{"compound": "ZrVGe", "space_group": "I4/mmm", "method": "hybrid DFT (HSE06)", "mean atomic volume [Å3/atom]": 16.7}
{"compound": "La2C", "space_group": "P-3m1", "method": "DFT (PBEsol)", "mean atomic volume [Å3/atom]": 26.3}
{"compound": "Ni₇Al", "space_group": "I4/mmm", "system": "(100) in-plane biaxial strain of +1.5%", "method": "DFT (PBEsol)", "mean atomic volume [Å3/atom]": 10.7}
{"compound": "TiAu", "space_group": "P4/mmm", "method": "SCAN", "remark": "doubtful: it relaxed to a cell whose proportions differ from the given one's by over 8%", "mean atomic volume [Å3/atom]": 16.4, "experiment": "TiAu (Pm-3m): volume = 17.23 Å³/atom (diffraction)"}
{"compound": "BaCu₂Sn", "space_group": "R3̄m", "method": "WC", "mean atomic volume [Å3/atom]": 24.2}
{"compound": "Mo₂Si₂C", "space_group": "P6₃/mmc", "method": "r2SCAN+rVV10+SOC", "mean atomic volume [Å3/atom]": 13.9}
{"compound": "rock-salt InAs", "space_group": "Fm-3m", "method": "hybrid DFT (HSE06)", "mean atomic volume [Å3/atom]": 22.9, "experiment": "InAs (F-43m): volume = 27.79 Å³/atom (diffraction)"}
{"compound": "vanadium disilicide (VSi₂)", "space_group": "Cmcm", "method": "r2SCAN-L", "mean atomic volume [Å3/atom]": 13.1, "experiment": "VSi2 (P6422): volume = 12.82 Å³/atom (diffraction)"}
{"compound": "SrCu₂SiS₄", "space_group": "I4̄2m", "system": "(001) in-plane biaxial strain of +2.4%", "method": "HISS", "mean atomic volume [Å3/atom]": 20.0}
{"compound": "NbZr2Zn3", "space_group": "P4/mmm", "method": "HISS", "mean atomic volume [Å3/atom]": 17.6}
{"compound": "TaNiCu₂", "space_group": "P4mm", "method": "DFT (r2SCAN)", "mean atomic volume [Å3/atom]": 12.8}
{"compound": "RbNaMg₂As₂", "space_group": "P4mm", "method": "DFT (PBEsol)", "mean atomic volume [Å3/atom]": 26.3}